Computed values

KBBF (KBe2BO3F2), under biaxial strain of -2.25% in the (0001) plane / GGA-PBE (remark: without LO-TO splitting) / maximum zone-center phonon frequency (no LO-TO splitting) 1331 cm⁻¹
rhombohedral InAlSb2 (R3m, #160), +2.25% shear deformation between [11-20] and [0001] / GGA-PBE (remark: without LO-TO splitting) / maximum zone-center phonon frequency (no LO-TO splitting) 298 cm⁻¹
Re2Pb (I4/mmm) / GGA-PBE (remark: without LO-TO splitting) / maximum zone-center phonon frequency (no LO-TO splitting) 213 cm⁻¹
tetragonal NiAg3 (P4/mmm, #123), uniaxial [110] strain of -1.5% / GGA-PBEsol (remark: without LO-TO splitting) / maximum zone-center phonon frequency (no LO-TO splitting) 223 cm⁻¹
orthorhombic SnGeSi4 (Imm2, #44), under biaxial strain of -2.25% in the (001) plane / GGA-PBEsol (remark: without LO-TO splitting) / maximum zone-center phonon frequency (no LO-TO splitting) 476 cm⁻¹
MgZnO2 (P4/mmm) / GGA-PBEsol (remark: without LO-TO splitting) / maximum zone-center phonon frequency (no LO-TO splitting) 497 cm⁻¹
cubic potassium antimonide (Fm-3m, #225), using the K3Bi cell parameters / GGA-PBEsol (remark: without LO-TO splitting) / maximum zone-center phonon frequency (no LO-TO splitting) 109 cm⁻¹
tetragonal Ba3SnTi2O9 (P4/mmm, #123) / rigid-ion Morse (force field) (remark: without LO-TO splitting) / maximum zone-center phonon frequency (no LO-TO splitting) 705 cm⁻¹
NaBiS2 (R-3m), -1% biaxial strain in the (0001) plane / PET-OMAD-S (machine-learned potential) (remark: without LO-TO splitting) / maximum zone-center phonon frequency (no LO-TO splitting) 264 cm⁻¹
TiTa2NbAl8 (Imm2) / PET-OMAD-S (machine-learned potential) (remark: without LO-TO splitting) / maximum zone-center phonon frequency (no LO-TO splitting) 354 cm⁻¹
orthorhombic TaNbV2O10 (Amm2, #38) / SevenNet-l3i5+D3(BJ) (machine-learned potential) (remark: without LO-TO splitting) / maximum zone-center phonon frequency (no LO-TO splitting) 955 cm⁻¹
trigonal Cd2AsCl (P3m1, #156) / PBE+D3(BJ) (remark: without LO-TO splitting) / maximum zone-center phonon frequency (no LO-TO splitting) 209 cm⁻¹
rhombohedral TaNbMoP3 (R3, #146) / GGA-PBEsol (remark: without LO-TO splitting) / maximum zone-center phonon frequency (no LO-TO splitting) 396 cm⁻¹
theta-alumina, +1.12% shear deformation between [001] and [010] / rigid-ion Morse (force field) (remark: without LO-TO splitting) / maximum zone-center phonon frequency (no LO-TO splitting) 933 cm⁻¹; vs measured: unstrained Al2O3 (corundum, R-3c): highest zone-centre phonon 751 cm⁻¹ (ceramic, Raman backscattering)
tetragonal PbTiO3 (P4mm), at 5 GPa / GGA-PBEsol (remark: without LO-TO splitting) / maximum zone-center phonon frequency (no LO-TO splitting) 598 cm⁻¹; vs measured: PbTiO3 (tetragonal perovskite, P4mm) at ambient pressure: highest zone-centre phonon 626.8 cm⁻¹ (ceramic, 300 K, unpolarised Raman)
BiSbTe3, sheet, ε_biax = +3.2% in plane / LDA (remark: without LO-TO splitting) / maximum zone-center phonon frequency (no LO-TO splitting) 159 cm⁻¹
rhombohedral ScGaO3 (R3c, #161) / GGA-PBEsol (remark: without LO-TO splitting) / maximum zone-center phonon frequency (no LO-TO splitting) 642 cm⁻¹
rhombohedral TaW2N3 (R32, #155) / PET-OMat-S (machine-learned potential) (remark: without LO-TO splitting) / maximum zone-center phonon frequency (no LO-TO splitting) 521 cm⁻¹
trigonal TaSi3C2Ge2 (P3m1, #156) / GFN1-xTB (tight binding) (remark: without LO-TO splitting) / maximum zone-center phonon frequency (no LO-TO splitting) 870 cm⁻¹
NiGa2S2Se2 (C2) / SevenNet-l3i5 (machine-learned potential) (remark: without LO-TO splitting) / maximum zone-center phonon frequency (no LO-TO splitting) 318 cm⁻¹
trigonal TiO2 (titanium dioxide) (P3221, #154) / GGA-PBE (remark: without LO-TO splitting) / maximum zone-center phonon frequency (no LO-TO splitting) 953 cm⁻¹; vs measured: TiO2 (rutile, P42/mnm): highest zone-centre phonon 826 cm⁻¹ (Raman)
trigonal BaSc2Si2O8 (P-3c1, #165) / rigid-ion Morse (force field) (remark: doubtful: it relaxed to a cell whose proportions differ from the given one's by over 8%; without LO-TO splitting) / maximum zone-center phonon frequency (no LO-TO splitting) 1014 cm⁻¹
LaIrSi3 (I4mm), -0.75% biaxial strain in the (110) plane / GGA-PBEsol (remark: without LO-TO splitting) / maximum zone-center phonon frequency (no LO-TO splitting) 392 cm⁻¹
wurtzite AlN (P63mc), +3.6% biaxial strain in the (0001) plane, other dimensions held / r²SCAN (remark: without LO-TO splitting) / maximum zone-center phonon frequency (no LO-TO splitting) 697 cm⁻¹; vs measured: AlN (F-43m): highest zone-centre phonon 646 cm⁻¹ (film, infrared spectroscopic ellipsometry)